Te3Se (C2/m), (001) slab | r2SCAN+rVV10 | γ_surf 0.25 J m-2
NaSnN (P6_3mc), (20-21) slab | r2SCAN+rVV10 (remark: may be polar) | γ_surf 1.04 J m-2
Hf2ZrP (Cmcm) | r2SCAN | net spin moment 0.00 Bohr magnetons per atom
CdGe2O5 (P-1) | r2SCAN+rVV10 | density 6.32 g cm⁻³ | E_hull (compound itself excluded from the hull) 9 meV/atom | cohesive energy per atom 4.73 eV per atom
CuAl2-type iron digermanide, (101) slab | r2SCAN | γ_surf 1.04 J m-2
MgCdSeS (Pna2_1), (110) slab | r2SCAN | ionization potential (IP) 6.46 eV
Y2Cu2In (P4/mbm), (201) surface | r2SCAN | γ_surf 1.14 J m-2
PbZnO3 (R-3), (0001) slab | r2SCAN+rVV10 | ionization potential (IP) 7.02 eV
Ge (Fm-3m), no spin | r2SCAN | atomic volume 19.0 Å3/atom [observed: Ge (Fd-3m): volume = 22.64 Å³/atom (298 K, diffraction)]
tetragonal hafnium oxide | r2SCAN | atomic volume 11.0 Å3/atom [observed: HfO2 (P21/c): volume = 11.53 Å³/atom (diffraction)]
Ca2AlO3Br (P4/nmm), site: Ca2 | r2SCAN+U, at the excited state's structure | depth of the Ce³⁺ 5d level below the conduction band minimum 1.11 eV
MgHf2N3 (Pnma) | r2SCAN+rVV10 | atomic volume 11.1 Å3/atom